Computed values

compound	symmetry	case	expt.	functional	remark	result
wurtzstannite copper zinc tin selenide	-	-	Cu2ZnSnSe4 (I-4): formation enthalpy = -392 kJ/mol (calorimetry of direct synthesis from the elements)	BEEF-vdW	doubtful: it includes the strain energy of another functional's geometry	formation energy -0.37 eV/atom
ZrSnSe₄	-	2D sheet, in-plane ε_xx = ε_yy = +0.5%	-	LDA (VWN)+SOC	-	density of states within about 0.2 eV of the Fermi level 0.241 states/eV per atom
Cs2N3I	P4/mbm	-	-	TASK	-	calculated smallest direct gap 5.777 eV
Ti₇Mn₂	No. 12	biaxially strained by -0.8% in the (001) plane	-	DFT-r2SCAN	-	density of states within about 0.2 eV of the Fermi level 0.905 states/eV per atom; energy relative to the unstrained cell 1.796 meV/atom; mean in-plane stress, positive in tension -2.197 GPa
Hf2Pt2Co2ZnGa	P-4m2	at 6 GPa	-	DFT-r2SCAN	doubtful: it relaxed to a cell whose proportions differ from the given one's by over 8%	density of states within about 0.2 eV of the Fermi level 0.227 states/eV per atom; spin polarisation near the Fermi level 97.04 %; largest spin moment on one atom 1.531 μB
ordered PbZnSe₀.₅Te₁.₅	No. 115	external pressure of 6 GPa	-	DFT-r2SCAN	-	reflectance at 589 nm 39.67 %; refractive index at 589 nm 3.989; extinction coefficient at 589 nm 1.247; refractive index at 193 nm 1.404; extinction coefficient at 193 nm 2.010
CaFeSb2O6	R3	-	-	PBEsol+SOC	doubtful: the gap is so narrow that the bands may be crossed or inverted	calculated band gap 0.11 eV
Ag₅FBr₄	No. 139	-	-	PET-MAD-S 1.6+D3(BJ) (machine-learned potential)	-	formation energy -0.62 eV/atom
CoAsO₄	No. 30	-	-	PBE0	-	calculated smallest direct gap 4.199 eV
C₂H₈N₄O₃	No. 14	external pressure of 1.5 GPa	-	r2SCAN+D3(BJ)	-	lattice constant a 8.745 Å; lattice constant b 4.851 Å; lattice constant c 12.51 Å; density 1.704 g/cm³; mean distance to the nearest neighbour 1.074 Å; shortest distance from H to its first shell of neighbours 0.980 Å
LaCoGe	P4/nmm	spins alternating (110) planes	-	vdW-DF-cx	-	net magnetic moment 0.00 μB/atom
Ge₂TeSe₆	No. 12	+1.6% biaxial strain in (010), no Poisson relaxation	-	r2SCAN+rVV10	-	density of states within about 0.2 eV of the Fermi level 0.134 states/eV per atom; energy relative to the unstrained cell 2.623 meV/atom; mean in-plane stress, positive in tension 1.137 GPa